Cs2HfCl6 in Fm-3m was studied in r2SCAN+rVV10, where its highest vibration at Γ, without the longitudinal shift equals 330 cm⁻¹, its strongest Raman line between 120 and 400 cm⁻¹ equals 168 cm⁻¹, its scattering efficiency of the strongest Raman line between 120 and 400 cm⁻¹ equals 209.1 10⁻⁹ per cm and steradian, its scattering efficiency of all the Raman lines between 120 and 400 cm⁻¹, longitudinal ones aside equals 308.0 10⁻⁹ per cm and steradian and its share of the strongest Raman line between 120 and 400 cm⁻¹ in the spectrum's area equals 63 %.
Within r2SCAN+rVV10, Na2SrS2 in P-3m1 is found to have a highest vibration at Γ, without the longitudinal shift of 238 cm⁻¹, a frequency of the strongest Raman line of 238 cm⁻¹, a scattering efficiency of the strongest Raman line above 50 cm⁻¹ of 43.9 10⁻⁹ per cm and steradian, a scattering efficiency of all the Raman lines above 50 cm⁻¹, longitudinal ones aside of 90.6 10⁻⁹ per cm and steradian and a share of the strongest Raman line in the spectrum's area of 48 %.
Within r2SCAN, YTiO3Br in C2/m is found to have a highest vibration at Γ, without the longitudinal shift of 754 cm⁻¹, a strongest Raman line between 120 and 400 cm⁻¹ of 311 cm⁻¹, a scattering efficiency of the strongest Raman line between 120 and 400 cm⁻¹ of 140.2 10⁻⁹ per cm and steradian, a scattering efficiency of all the Raman lines between 120 and 400 cm⁻¹, longitudinal ones aside of 659.1 10⁻⁹ per cm and steradian and a share of the strongest Raman line between 120 and 400 cm⁻¹ in the spectrum's area of 4 %.
Within r2SCAN+rVV10, Tl2TiF6 in P-3m1 is found to have a highest vibration at Γ, without the longitudinal shift of 594 cm⁻¹, a strongest Raman line between 120 and 400 cm⁻¹ of 261 cm⁻¹, a scattering efficiency of the strongest Raman line between 120 and 400 cm⁻¹ of 142.1 10⁻⁹ per cm and steradian, a scattering efficiency of all the Raman lines between 120 and 400 cm⁻¹, longitudinal ones aside of 160.4 10⁻⁹ per cm and steradian and a share of the strongest Raman line between 120 and 400 cm⁻¹ in the spectrum's area of 41 %.
Within r2SCAN, GdIrBeH2 in P63/mmc is found to have a highest vibration at Γ, without the longitudinal shift of 1995 cm⁻¹, a lowest optical vibration of 78 cm⁻¹ and a frequency of H in step with its own copies of 1285 cm⁻¹.
β-LiAl in Fd-3m was studied in r2SCAN, where its highest vibration at Γ, without the longitudinal shift equals 365 cm⁻¹, its lowest optical vibration equals 274 cm⁻¹ and its root-mean-square frequency of the vibrations equals 269 cm⁻¹.
Within r2SCAN+rVV10, CsSrI3 in Cmcm is found to have a highest vibration at Γ, without the longitudinal shift of 137 cm⁻¹, a scattering efficiency of the strongest Raman line between 120 and 400 cm⁻¹ of 0.0 10⁻⁹ per cm and steradian and a scattering efficiency of all the Raman lines between 120 and 400 cm⁻¹, longitudinal ones aside of 0.0 10⁻⁹ per cm and steradian.
LiAlBr4 in I-4 was studied in r2SCAN, where its highest vibration at Γ, without the longitudinal shift equals 395 cm⁻¹, its strongest Raman line between 120 and 400 cm⁻¹ equals 206 cm⁻¹, its scattering efficiency of the strongest Raman line between 120 and 400 cm⁻¹ equals 113.6 10⁻⁹ per cm and steradian, its scattering efficiency of all the Raman lines between 120 and 400 cm⁻¹, longitudinal ones aside equals 121.1 10⁻⁹ per cm and steradian and its share of the strongest Raman line between 120 and 400 cm⁻¹ in the spectrum's area equals 41 %.
BaNH in P4/nmm was studied in r2SCAN+rVV10, where its highest vibration at Γ, without the longitudinal shift equals 3320 cm⁻¹.
ZrNiH3 in Cmcm was studied in r2SCAN, where its highest vibration at Γ, without the longitudinal shift equals 1374 cm⁻¹, its lowest optical vibration equals 99 cm⁻¹ and its frequency of H in step with its own copies equals 1101 cm⁻¹.
TlAg2Te2 in I4/mmm was studied in r2SCAN, where its highest vibration at Γ, without the longitudinal shift equals 130 cm⁻¹, its lowest optical vibration equals 28 cm⁻¹ and its frequency of Tl in step with its own copies equals 25 cm⁻¹.
NaSbO2 in Cc was studied in r2SCAN, where its highest vibration at Γ, without the longitudinal shift equals 691 cm⁻¹, its frequency of the strongest Raman line equals 385 cm⁻¹, its scattering efficiency of the strongest Raman line above 50 cm⁻¹ equals 475.1 10⁻⁹ per cm and steradian, its scattering efficiency of all the Raman lines above 50 cm⁻¹, longitudinal ones aside equals 1679.1 10⁻⁹ per cm and steradian and its share of the strongest Raman line in the area of all above 50 cm⁻¹, longitudinal ones aside equals 28 %.
Within r2SCAN+rVV10, ScAlCl6 in R3 is found to have a highest vibration at Γ, without the longitudinal shift of 400 cm⁻¹, a strongest Raman line between 120 and 400 cm⁻¹ of 289 cm⁻¹, a scattering efficiency of the strongest Raman line between 120 and 400 cm⁻¹ of 131.1 10⁻⁹ per cm and steradian, a scattering efficiency of all the Raman lines between 120 and 400 cm⁻¹, longitudinal ones aside of 285.2 10⁻⁹ per cm and steradian and a share of the strongest Raman line between 120 and 400 cm⁻¹ in the spectrum's area of 43 %.
BaAg2Ge2 in I4/mmm was studied in r2SCAN, where its highest vibration at Γ, without the longitudinal shift equals 198 cm⁻¹, its lowest optical vibration equals 49 cm⁻¹ and its frequency of Ba in step with its own copies equals 92 cm⁻¹.
Within r2SCAN+rVV10, LiYbBi in Pnma is found to have a highest vibration at Γ, without the longitudinal shift of 358 cm⁻¹.
Within r2SCAN, SrMg5Sn3 in Amm2 is found to have a highest vibration at Γ, without the longitudinal shift of 272 cm⁻¹, a lowest optical vibration of 68 cm⁻¹ and a frequency of Sr in step with its own copies of 120 cm⁻¹.
CaCdTi2O6 in R3 was studied in r2SCAN, where its highest vibration at Γ, without the longitudinal shift equals 812 cm⁻¹, its strongest Raman line between 120 and 400 cm⁻¹ equals 265 cm⁻¹, its scattering efficiency of the strongest Raman line between 120 and 400 cm⁻¹ equals 1887.1 10⁻⁹ per cm and steradian, its scattering efficiency of all the Raman lines between 120 and 400 cm⁻¹, longitudinal ones aside equals 4525.4 10⁻⁹ per cm and steradian and its share of the strongest Raman line between 120 and 400 cm⁻¹ in the spectrum's area equals 29 %.
Cs3SbSe4 in I-43m was studied in r2SCAN+rVV10, where its highest vibration at Γ, without the longitudinal shift equals 238 cm⁻¹, its frequency of the strongest Raman line equals 196 cm⁻¹, its scattering efficiency of the strongest Raman line above 50 cm⁻¹ equals 1500.7 10⁻⁹ per cm and steradian, its scattering efficiency of all the Raman lines above 50 cm⁻¹, longitudinal ones aside equals 2678.4 10⁻⁹ per cm and steradian and its share of the strongest Raman line in the spectrum's area equals 56 %.
Ca(OH)Cl in P63mc was studied in r2SCAN+rVV10, where its highest vibration at Γ, without the longitudinal shift equals 3745 cm⁻¹, its frequency of the strongest infrared line equals 653 cm⁻¹, its share of the strongest infrared line in the strength of all equals 32 %, its strength of the strongest infrared line equals 463 km/mol per formula unit and its strength per volume of all the infrared lines equals 22.99 km/mol per Å³.
BeAl2S4 in I-4 was studied in r2SCAN+rVV10, where its highest vibration at Γ, without the longitudinal shift equals 552 cm⁻¹, its strongest Raman line between 120 and 400 cm⁻¹ equals 246 cm⁻¹, its scattering efficiency of the strongest Raman line between 120 and 400 cm⁻¹ equals 381.8 10⁻⁹ per cm and steradian, its scattering efficiency of all the Raman lines between 120 and 400 cm⁻¹, longitudinal ones aside equals 713.5 10⁻⁹ per cm and steradian and its share of the strongest Raman line between 120 and 400 cm⁻¹ in the spectrum's area equals 50 %.
Within r2SCAN, Y3Al4C5 in P63/mmc is found to have a highest vibration at Γ, without the longitudinal shift of 601 cm⁻¹, a lowest optical vibration of 52 cm⁻¹ and a root-mean-square frequency of the vibrations of 387 cm⁻¹.
Cs2Pd3S4 in Fmmm was studied in r2SCAN, where its highest vibration at Γ, without the longitudinal shift equals 355 cm⁻¹, its frequency of the strongest Raman line equals 355 cm⁻¹, its scattering efficiency of the strongest Raman line above 50 cm⁻¹ equals 655.1 10⁻⁹ per cm and steradian, its scattering efficiency of all the Raman lines above 50 cm⁻¹, longitudinal ones aside equals 2186.9 10⁻⁹ per cm and steradian and its share of the strongest Raman line in the area of all above 50 cm⁻¹, longitudinal ones aside equals 30 %.
Within r2SCAN+D4, SbOBr in P21 is found to have a highest vibration at Γ, without the longitudinal shift of 632 cm⁻¹, a frequency of the strongest Raman line of 162 cm⁻¹, a scattering efficiency of the strongest Raman line above 50 cm⁻¹ of 1942.5 10⁻⁹ per cm and steradian, a scattering efficiency of all the Raman lines above 50 cm⁻¹, longitudinal ones aside of 5552.3 10⁻⁹ per cm and steradian and a share of the strongest Raman line in the area of all above 50 cm⁻¹, longitudinal ones aside of 35 %.
ferroelectric LiTaO3 in R3c was studied in r2SCAN, where its highest vibration at Γ, without the longitudinal shift equals 917 cm⁻¹, its scattering efficiency of the strongest Raman line between 120 and 400 cm⁻¹ equals 399.2 10⁻⁹ per cm and steradian, its scattering efficiency of all the Raman lines between 120 and 400 cm⁻¹, longitudinal ones aside equals 1393.8 10⁻⁹ per cm and steradian and its share of the strongest Raman line between 120 and 400 cm⁻¹ in the spectrum's area equals 18 %.
LiWO3(OH) in P-1 was studied in r2SCAN, where its highest vibration at Γ, without the longitudinal shift equals 3254 cm⁻¹, its strongest Raman line between 700 and 1400 cm⁻¹ equals 751 cm⁻¹, its scattering efficiency of the strongest Raman line between 700 and 1400 cm⁻¹ equals 744.1 10⁻⁹ per cm and steradian, its scattering efficiency of all the Raman lines between 700 and 1400 cm⁻¹, longitudinal ones aside equals 1293.1 10⁻⁹ per cm and steradian and its share of the strongest Raman line between 700 and 1400 cm⁻¹ in the spectrum's area equals 31 %.
RaBaTi2O6 in R3m was studied in r2SCAN, where its highest vibration at Γ, without the longitudinal shift equals 772 cm⁻¹, its strongest Raman line between 120 and 400 cm⁻¹ equals 335 cm⁻¹, its scattering efficiency of the strongest Raman line between 120 and 400 cm⁻¹ equals 1534.9 10⁻⁹ per cm and steradian, its scattering efficiency of all the Raman lines between 120 and 400 cm⁻¹, longitudinal ones aside equals 3240.2 10⁻⁹ per cm and steradian and its share of the strongest Raman line between 120 and 400 cm⁻¹ in the area of all above 50 cm⁻¹, longitudinal ones aside equals 34 %.
CaMg4Pb2Ge in R-3m was studied in r2SCAN, where its highest vibration at Γ, without the longitudinal shift equals 245 cm⁻¹, its lowest optical vibration equals 49 cm⁻¹ and its frequency of Ca in step with its own copies equals 118 cm⁻¹.
K2CN2 in C2/m was studied in r2SCAN, where its highest vibration at Γ, without the longitudinal shift equals 2012 cm⁻¹, its strongest Raman line between 700 and 1400 cm⁻¹ equals 1270 cm⁻¹, its scattering efficiency of the strongest Raman line between 700 and 1400 cm⁻¹ equals 57.0 10⁻⁹ per cm and steradian, its scattering efficiency of all the Raman lines between 700 and 1400 cm⁻¹, longitudinal ones aside equals 57.0 10⁻⁹ per cm and steradian and its share of the strongest Raman line between 700 and 1400 cm⁻¹ in the spectrum's area equals 14 %.
elpasolite Cs2NaScCl6 was studied in r2SCAN+rVV10, where its highest vibration at Γ, without the longitudinal shift equals 304 cm⁻¹, its strongest Raman line between 120 and 400 cm⁻¹ equals 147 cm⁻¹, its scattering efficiency of the strongest Raman line between 120 and 400 cm⁻¹ equals 115.1 10⁻⁹ per cm and steradian, its scattering efficiency of all the Raman lines between 120 and 400 cm⁻¹, longitudinal ones aside equals 171.6 10⁻⁹ per cm and steradian and its share of the strongest Raman line between 120 and 400 cm⁻¹ in the spectrum's area equals 61 %. Measurements on it find a highest zone-centre phonon of 294 cm⁻¹ (Raman spectroscopy).
α-PbSnF4 in P4/nmm was studied in r2SCAN, where its highest vibration at Γ, without the longitudinal shift equals 437 cm⁻¹.
Within r2SCAN, LaNiSb3 in I4mm is found to have a highest vibration at Γ, without the longitudinal shift of 218 cm⁻¹ and a lowest optical vibration of -35 cm⁻¹.
antiferroelectric KCN was studied in r2SCAN, where its highest vibration at Γ, without the longitudinal shift equals 2142 cm⁻¹, its strongest Raman line between 120 and 400 cm⁻¹ equals 127 cm⁻¹, its scattering efficiency of the strongest Raman line between 120 and 400 cm⁻¹ equals 102.9 10⁻⁹ per cm and steradian, its scattering efficiency of all the Raman lines between 120 and 400 cm⁻¹, longitudinal ones aside equals 170.3 10⁻⁹ per cm and steradian and its share of the strongest Raman line between 120 and 400 cm⁻¹ in the spectrum's area equals 47 %.